Simulation summary

Q: What does rigid-ion Morse (force field) give for orthorhombic ordered Ba₀.₅Ca₀.₅ZrO₃ (Pmm2)?
A: The volume is 14.5 Å³/atom.

Measurements on LaCrO3 (Pnma) find a volume of 11.71 Å³/atom (298 K, diffraction).
Task: estimate the PBE result for orthorhombic perovskite lanthanum chromium oxide (FM spin arrangement).
Answer: volume 12.0 Å³/atom